DFT results

Compound, Symmetry, Case, experiment, Functional, Remark, Mean atomic volume [Å³ per atom]
HfW2, No. 194, -, HfW2 (Fd-3m): volume 18.28 Å³/atom (diffraction), HSE06, -, 18.2
B1 ScSe, -, (111) in-plane biaxial strain of -3%, unstrained ScSe (Fm-3m): volume 20.09 Å³/atom (diffraction), SevenNet-0 (machine-learned potential), -, 20.2
Tl2Al2SeS3, No. 12, -, -, PBEsol, -, 27.8
LiAlTiSe4, No. 82, -, -, PBEsol, -, 25.2
ζ′-Au5Sn, -, -, volume 17.88 Å³/atom (diffraction), revTPSS, -, 17.8
MnV5Cr2, No. 139, -, -, PBEsol, -, 12.0
wolframite-type FeWO4, -, (001) in-plane biaxial strain of +0.75%, unstrained FeWO4 (P2/c): volume 11.26 Å³/atom (diffraction), r²SCAN, -, 11.1
Y4SnSbS2, P2/m, -, -, PBEsol, -, 24.4
ScCr4C4, I4/m, at 2 GPa, -, PBEsol, -, 9.8
Ca5Au4Mg, No. 123, -, -, r²SCAN, -, 25.0
Ti2Ag, No. 139, +1.5% strain applied along the [100] axis, -, SevenNet-l3i5 (machine-learned potential), -, 17.4
Ir2AgZn5, No. 139, +1% strain applied along the [100] axis, -, r²SCAN, -, 14.1
KH2PO3S, No. 8, -, "volume 14.40 Å³/atom (293 K, diffraction)", PET-OMat-S (machine-learned potential), -, 15.1
TaRh2Co, No. 40, -, -, HSE12, "doubtful: the cells may be in different spin or electronic states, so their differences needn't come from the stated change", 13.4
Cs2LiCrBr6, No. 164, parallel magnetic moments, -, PBEsol, -, 30.4
tetragonal WO3, No. 130, +1.5% strain applied along the [001] axis, unstrained WO3 (P4/ncc): volume 13.74 Å³/atom (diffraction), PET-OMAD-S (machine-learned potential), -, 13.8
BaSb3, No. 14, (001) in-plane biaxial strain of -3.6%, -, r²SCAN, -, 36.0
Cs2CrClBr5, I4mm, -, -, PBEsol, -, 31.5
Ag2GaBSe4, No. 40, -, -, PBEsol, -, 21.8
Cs2InBiI6, R3, -, -, PBEsol, -, 47.0
SrNi2Ge2, No. 139, -, -, MACE-MPA-0 (machine-learned potential), -, 18.1
Cd6InSb, I4/mmm, -, -, r²SCAN, -, 24.1
ScPt5As, No. 123, -, -, MACE-MPA-0 (machine-learned potential), -, 16.5
Co3CuAl2, Cm, -, -, PBEsol, -, 11.5
TiNi6Si, No. 123, -, -, PET-OMat-S (machine-learned potential), -, 11.2
CdIn2HfO6, No. 187, -, -, r²SCAN, -, 13.9
BaCaHf2O6, No. 123, -, -, PBEsol, -, 13.8
RbNaRhF6, No. 149, -, -, HISS, -, 18.4
Ba2FePbO6, No. 225, pressure: 12 GPa, -, PBEsol+U, not the ground state, 12.8
ScHf3C2Te2, No. 156, -, -, r²SCAN, -, 17.7
Ti2MoCN2, No. 107, pressure: 8 GPa, -, HSE06, -, 9.5
LiScSeTe, R3m, -, -, r²SCAN, -, 29.4